Calculated properties

compound & space group & case & theory & remark & result & experimental value \\
\hline
monoclinic NaLiSn$_{4}$As$_{4}$ & P2/m & biaxial ε$_{∥}$ = +1.6%, (001) plane & SCAN & - & mean density of states in a window of roughly ±0.2 eV centred on E$_{F}$ 0.311 states/eV per atom & - \\
orthorhombic PbTiCSn & Pmm2 & pressure: 2 GPa & DFT-PBEsol & - & mean density of states in a window of roughly ±0.2 eV centred on E$_{F}$ 0.571 states/eV per atom & - \\
NiAs-type CrTe & P63/mmc & +1% biaxial strain in the (0001) plane & DFT (r2SCAN) & not the ground state & mean density of states in a window of roughly ±0.2 eV centred on E$_{F}$ 1.104 states/eV per atom; mean Fermi velocity ⟨v$_{F}$⟩ 3.180 10⁵ m/s; highest spin magnetic moment among all atomic sites 3.737 Bohr magnetons & unstrained CrTe (NiAs type, P63/mmc): ordered moment = 2.45 μB (for Cr) \\
cubic AgCuPdIn & F$\bar{4}$3m & - & r²SCAN+rVV10 & - & mean density of states in a window of roughly ±0.2 eV centred on E$_{F}$ 0.313 states/eV per atom; mean Fermi velocity ⟨v$_{F}$⟩ 11.69 10⁵ m/s; elastic modulus C$_{11}$ 134.6 GPa; elastic modulus C$_{12}$ 136.7 GPa; elastic modulus C$_{44}$ 65.79 GPa & - \\
monoclinic Ti$_{2}$CoCu & Pm & - & DFT-PBEsol & - & mean density of states in a window of roughly ±0.2 eV centred on E$_{F}$ 0.943 states/eV per atom; mean Fermi velocity ⟨v$_{F}$⟩ 2.310 10⁵ m/s & - \\
NiAs-type chromium antimonide & - & - & rSCAN & - & mean density of states in a window of roughly ±0.2 eV centred on E$_{F}$ 0.406 states/eV per atom; mean Fermi velocity ⟨v$_{F}$⟩ 5.460 10⁵ m/s; spin polarisation of the electronic states near the Fermi level 51.19 %; highest spin magnetic moment among all atomic sites 3.148 Bohr magnetons & ordered moment = 2.7 μB (B8_1 (NiAs type), for Cr, given as 2S, below Neel point, neutron diffraction) \\
Nb2Ti2CN3 & Cmmm & -1.5% uniaxial strain along [001] & TPSS & - & mean density of states in a window of roughly ±0.2 eV centred on E$_{F}$ 0.406 states/eV per atom; strain energy 2.867 meV per atom; σ (uniaxial, tension positive) -5.258 GPa & - \\
orthorhombic AuCuSn$_{2}$ & Imm2 & -0.5% uniaxial strain parallel to [010] & optB88-vdW & - & mean density of states in a window of roughly ±0.2 eV centred on E$_{F}$ 0.345 states/eV per atom; strain energy 0.149 meV per atom; σ (uniaxial, tension positive) -0.488 GPa & - \\
CeAg2Ge2 & I4/mmm & on the lattice of CeNi2Ge2 & AM05 & doubtful & mean density of states in a window of roughly ±0.2 eV centred on E$_{F}$ 0.942 states/eV per atom & - \\
hcp silver & - & - & DFT-PBE & - & mean density of states in a window of roughly ±0.2 eV centred on E$_{F}$ 0.295 states/eV per atom; mean Fermi velocity ⟨v$_{F}$⟩ 12.99 10⁵ m/s & - \\
cubic BaMoO$_{3}$ & - & biaxial ε$_{∥}$ = +1%, (110) plane & DFT-PBEsol & - & mean density of states in a window of roughly ±0.2 eV centred on E$_{F}$ 0.371 states/eV per atom; strain energy 2.252 meV per atom; average in-plane stress (σ$_{xx}$ + σ$_{yy}$)/2 (tensile > 0) 3.099 GPa & - \\
rhombohedral Nb$_{4}$ZrCN$_{4}$ & R3m & pressure: 7.5 GPa & DFT (LDA) & - & mean density of states in a window of roughly ±0.2 eV centred on E$_{F}$ 0.444 states/eV per atom & - \\
cubic niobium nitride & - & - & DFT-PBEsol & - & mean density of states in a window of roughly ±0.2 eV centred on E$_{F}$ 0.439 states/eV per atom; mean Fermi velocity ⟨v$_{F}$⟩ 8.940 10⁵ m/s; isotropic shear modulus μ (Hill approximation) 136.2 GPa; VRH-averaged elastic modulus E 358.7 GPa; elastic modulus C$_{11}$ 697.4 GPa; elastic modulus C$_{12}$ 141.4 GPa & shear modulus = 165 GPa (Voigt average of elastic constants measured by neutron scattering), Young's modulus = 400 GPa (sound velocity), C11 = 608 GPa (295 K, neutron scattering), C12 = 134 GPa (295 K, neutron scattering) \\
WC-type MoN & P-6m2 & - & DFT-PBE & - & mean density of states in a window of roughly ±0.2 eV centred on E$_{F}$ 0.562 states/eV per atom; mean Fermi velocity ⟨v$_{F}$⟩ 6.115 10⁵ m/s & - \\
rhombohedral Mo$_{4}$Te$_{3}$ & R$\bar{3}$m & biaxial ε$_{∥}$ = +1.6%, (0001) plane & DFT-PBE & - & mean density of states in a window of roughly ±0.2 eV centred on E$_{F}$ 0.732 states/eV per atom; strain energy 5.789 meV per atom; average in-plane stress (σ$_{xx}$ + σ$_{yy}$)/2 (tensile > 0) 3.088 GPa & - \\
tetragonal TiWAl$_{6}$ & P4/mmm & - & DFT-PBEsol & - & mean density of states in a window of roughly ±0.2 eV centred on E$_{F}$ 0.353 states/eV per atom; isotropic shear modulus μ (Hill approximation) 97.50 GPa; VRH-averaged elastic modulus E 234.8 GPa; elastic modulus C$_{11}$ 222.8 GPa; elastic modulus C$_{12}$ 121.3 GPa; elastic modulus C$_{13}$ 56.17 GPa & - \\
TaGe & F-43m & - & DFT-PBE & - & mean density of states in a window of roughly ±0.2 eV centred on E$_{F}$ 0.841 states/eV per atom; mean Fermi velocity ⟨v$_{F}$⟩ 3.756 10⁵ m/s & - \\
trigonal TiNb$_{2}$MoN$_{4}$ & P3m1 & +1% biaxial strain in (11$\bar{2}$0), no Poisson relaxation & DFT-PBE & - & mean density of states in a window of roughly ±0.2 eV centred on E$_{F}$ 0.393 states/eV per atom; strain energy 4.691 meV per atom; average in-plane stress (σ$_{xx}$ + σ$_{yy}$)/2 (tensile > 0) 7.335 GPa & - \\
tetragonal MgCdZn$_{2}$O$_{4}$ & P4mm & - & DFT-PBEsol & - & mean density of states in a window of roughly ±0.2 eV centred on E$_{F}$ 0.076 states/eV per atom & - \\
TaV$_{2}$ Laves phase & Fd$\bar{3}$m & - & AM05 & - & mean density of states in a window of roughly ±0.2 eV centred on E$_{F}$ 1.541 states/eV per atom & - \\
PtPdGeSi & Pm & - & DFT-PBE & - & mean density of states in a window of roughly ±0.2 eV centred on E$_{F}$ 0.268 states/eV per atom & - \\
TiMo5 & P4/mmm & - & DFT-PBEsol & doubtful: the k-mesh, or the interpolation on it, may be too coarse & mean density of states in a window of roughly ±0.2 eV centred on E$_{F}$ 0.547 states/eV per atom & - \\
Ta2NbMo2C5 & I4/mmm & - & DFT-PBE & - & mean density of states in a window of roughly ±0.2 eV centred on E$_{F}$ 0.407 states/eV per atom & - \\
cubic CsSb$_{2}$ & Fd$\bar{3}$m & - & DFT-PBEsol & doubtful & mean density of states in a window of roughly ±0.2 eV centred on E$_{F}$ 0.917 states/eV per atom & - \\
PbTi2HfO6 & P4/mmm & - & DFT-PBEsol & - & mean density of states in a window of roughly ±0.2 eV centred on E$_{F}$ 0.294 states/eV per atom & - \\
cubic HfRh$_{3}$ & Pm$\bar{3}$m & pressure: 4 GPa & DFT (LDA) & - & mean density of states in a window of roughly ±0.2 eV centred on E$_{F}$ 0.866 states/eV per atom; mean Fermi velocity ⟨v$_{F}$⟩ 4.378 10⁵ m/s & - \\
hexagonal TiReSe$_{4}$ & P$\bar{6}$m2 & - & DFT (r2SCAN) & - & mean density of states in a window of roughly ±0.2 eV centred on E$_{F}$ 0.678 states/eV per atom & - \\
hcp cobalt & P6$_{3}$/mmc & - & DFT-PBE & - & mean density of states in a window of roughly ±0.2 eV centred on E$_{F}$ 0.883 states/eV per atom; spin polarisation of the electronic states near the Fermi level -65.45 %; highest spin magnetic moment among all atomic sites 1.630 Bohr magnetons & ordered moment = 1.72 μB (for Co, 0 K, neutron diffraction) \\
hexagonal MoSbF & P$\bar{6}$m2 & - & DFT (LDA) & - & mean density of states in a window of roughly ±0.2 eV centred on E$_{F}$ 0.887 states/eV per atom; spin polarisation of the electronic states near the Fermi level 36.07 %; highest spin magnetic moment among all atomic sites 1.346 Bohr magnetons & - \\
monoclinic Fe$_{4}$CoMn & Pm & - & DFT (LDA) & - & mean density of states in a window of roughly ±0.2 eV centred on E$_{F}$ 1.283 states/eV per atom; spin polarisation of the electronic states near the Fermi level 13.15 %; highest spin magnetic moment among all atomic sites 2.396 Bohr magnetons & - \\
rhombohedral TaW$_{2}$N$_{3}$ & R32 & - & DFT-PBEsol & - & mean density of states in a window of roughly ±0.2 eV centred on E$_{F}$ 0.441 states/eV per atom & - \\
orthorhombic Ta$_{2}$VTiSi$_{4}$ & Pmm2 & - & WC & - & mean density of states in a window of roughly ±0.2 eV centred on E$_{F}$ 0.471 states/eV per atom & - \\